{"compound": "Na3SbSe4", "space_group": "P-43m", "method": "r2SCAN+rVV10", "volume [Å³/atom]": 32, "experimental value": "Na3SbSe4 (I-43m): volume 26.38 Å³/atom (diffraction)"}
{"compound": "Mg4H(BH4)7", "space_group": "C2, monoclinic", "method": "r2SCAN", "volume [Å³/atom]": 15}
{"compound": "UHf2ZrN4", "space_group": "R-3m", "method": "r2SCAN", "volume [Å³/atom]": 12}
{"compound": "Ti2CN", "space_group": "I41/amd, tetragonal", "system": "no spin", "method": "r2SCAN", "volume [Å³/atom]": 10}
{"compound": "MnO(OH)", "space_group": "Cc, monoclinic", "method": "r2SCAN+U+rVV10", "volume [Å³/atom]": 9, "experimental value": "MnO(OH) (Pnma): volume 8.72 Å³/atom (diffraction)"}
{"compound": "NiMnSe2", "space_group": "R-3m, rhombohedral", "method": "r2SCAN", "volume [Å³/atom]": 18}
{"compound": "Janus SnSeS", "space_group": "P3m1", "method": "r2SCAN+rVV10", "volume [Å³/atom]": 25}
{"compound": "AlHTe", "space_group": "Pmn21, orthorhombic", "method": "HSE06", "volume [Å³/atom]": 28}
{"compound": "ScBeSi", "space_group": "P-62m, hexagonal", "method": "r2SCAN", "volume [Å³/atom]": 15}
{"compound": "ZrTe3", "space_group": "P21/m, monoclinic", "method": "PBE", "volume [Å³/atom]": 31, "experimental value": "volume 28.95 Å³/atom (293 K, diffraction)"}
{"compound": "Ti3O4F4", "space_group": "P-4m2", "method": "r2SCAN+rVV10", "volume [Å³/atom]": 11}
{"compound": "NaGe", "space_group": "C2/c", "method": "r2SCAN+rVV10", "volume [Å³/atom]": 24}